1. tetragonal AgIn₂N (P4/mmm, No. 123): DFT-PBEsol density 6.132 g/cm³, mean distance to the nearest neighbour 2.240 Å, lattice constant a 4.759 Å, lattice constant c 4.202 Å, mean distance from the In site to its 2 nearest neighbours 2.380 Å
2. In4P3As (Cm), +1% biaxial strain in the (001) plane: DFT-r2SCAN volume 26.7 Å³ per atom
3. rhombohedral Co₃PdSi₄ (R3, No. 146): SevenNet-l3i5 (machine-learned potential) (remark: without LO-TO splitting) highest zone-center phonon frequency 383 cm⁻¹
4. orthorhombic GeBi₂Se₂Te₂ (Pmm2, No. 25): DFT-HSE06 (remark: doubtful: the step to a band edge, which was taken from another method's bands, may not hold here) theoretical band gap 0.54 eV
5. Sr2Ag2AsPb (P-6m2): DFT-PBE density of states within about 0.2 eV of the Fermi level 0.423 states/eV per atom
6. trigonal ordered Sc₀.₅In₀.₅N (P-3m1, No. 164): DFT-PBEsol elastic constant C13 100.2 GPa, elastic constant C33 379.7 GPa, elastic constant C44 108.9 GPa
7. B20 CoSi (P2₁3, No. 198), +1% biaxial strain in the (111) plane: PET-MAD-S 1.6 (machine-learned potential) energy relative to the unstrained cell 2.790 meV/atom, mean in-plane stress, positive in tension 4.131 GPa
8. Hf2ZrGeO8 (P-42m): SevenNet-0 (machine-learned potential) formation energy -3.05 eV per atom
9. hexagonal Hf₃Sn₃N₈ (P-6, No. 174), on the lattice of Ge3Sn3N8: DFT-HSE06 (remark: doubtful: a control may not isolate what it is meant to, or may not be quite as described) theoretical smallest direct gap 2.406 eV
10. Sn2S3Se (Imm2), -1.2% uniaxial strain along [100]: DFT-r2SCAN theoretical band gap 0.93 eV
11. SiO2 (C2): HSE06@PBE theoretical band gap 7.48 eV [measured: SiO2 (phase not stated): band gap = 9.0 eV (indirect)]
12. rhombohedral Na₂NbSbO₆ (R-3, No. 148), R-3 order with 100% unlike pairs: MACE-MPA-0 (machine-learned potential) shear modulus (Hill average) 34.66 GPa, Young's modulus (Hill average) 88.92 GPa, highest zone-centre vibration of the computed cell 699.4 cm⁻¹, energy relative to the R3 order 4.884 meV/atom, Poisson's ratio (Hill average) 0.283, longitudinal speed of sound in a polycrystal 5.117 km/s
13. trigonal Cd₃BeS₂Se₂ (P3m1, No. 156): RPBE (remark: doubtful) lowest optical phonon at the zone centre (negative if imaginary) 31.91 cm⁻¹
14. tetragonal ordered Hf₀.₂₅Zr₀.₇₅S₂ (I-42m, No. 121), at 0.5 GPa: HSE06@PBE theoretical smallest direct gap 2.195 eV
15. spinel MnO₂, spins ferromagnetic: mBJ largest spin moment on one atom 2.695 μB [measured: MnO2 (rutile, P42/mnm): ordered moment = 2.34 μB (for Mn, neutron scattering)]
16. trigonal Ba₂NF (P-3m1, No. 164), +3% biaxial strain in the (0001) plane: GLLB-SC theoretical band gap 3.59 eV
17. MnFe2Sn (P4/mmm), on the lattice of MnFe2Al: DFT (LDA) theoretical band gap 0.00 eV
18. monoclinic SnGe₄SeTe₄ (Cm, No. 8), -3% biaxial strain in the (100) plane: SCAN (remark: doubtful: the gap is so narrow that the bands may be inverted) mean electron effective mass 0.18 electron masses
19. tetragonal PtPd₃CuAl₃ (P4mm, No. 99), -1.2% biaxial strain in the (100) plane: DFT-PBE theoretical band gap 0.00 eV
20. YTaO4 (P-4m2): HSE06@PBE theoretical smallest direct gap 4.679 eV [measured: YTaO4 (C2/c): band gap = 5.0 eV (transmittance)]
21. tetragonal Ga₃AsSb₂ (I-4m2, No. 119), +3% biaxial strain in the (001) plane, other dimensions held: DFT (LDA) theoretical band gap 0.00 eV
22. trigonal Cu₂ZnPbO₄ (P-3m1, No. 164): DFT-PBE theoretical band gap 0.00 eV
23. tetragonal ScZrRu₃Ni₃ (P-4m2, No. 115), +1.6% uniaxial strain along [110]: PET-OMat-S (machine-learned potential) energy relative to the unstrained cell 1.924 meV/atom, uniaxial stress, positive in tension 2.675 GPa
24. hexagonal MnNi₆Ge₆ (P6/mmm, No. 191): DFT-PBE volume 13.3 Å³ per atom
25. rhombohedral ScGaAl₂O₆ (R32, No. 155), R32 order with 75% unlike pairs: SevenNet-l3i5 (machine-learned potential) bulk modulus 208 GPa
26. monoclinic Au₃Ag₂In₂Sn₃ (Pm, No. 6), at 6 GPa: MS2 theoretical band gap 0.00 eV
27. tetragonal Mn₂GaAlGe₂ (P4mm, No. 99), -2.4% biaxial strain in the (110) plane: DFT-PBEsol (remark: doubtful) energy relative to the unstrained cell 15.85 meV/atom
28. BaFe2ZrO6 (P4/mmm): DFT-PBE (remark: doubtful) net magnetic moment 0.41 μB per atom
29. orthorhombic TaWMo₂Si₈ (Cmm2, No. 35), at 1.5 GPa: DFT-PBEsol density of states within about 0.4 eV of the Fermi level 0.237 states/eV per atom
30. monoclinic ordered ZnS₀.₅Se₀.₅ (Cm, No. 8), +5.4% shear strain between [001] and [010]: DFT-PBEsol mean electron effective mass 0.13 electron masses
31. triclinic NaMnO₂ (P-1, No. 2), -3% biaxial strain in the (001) plane: DFT-PBE theoretical band gap 1.13 eV
32. CdCo2SnO6 (R3), on the lattice of CdTi2SnO6: DFT-PBEsol mean distance to the nearest neighbour 1.982 Å, mean distance from the Co site to its 6 nearest neighbours 2.003 Å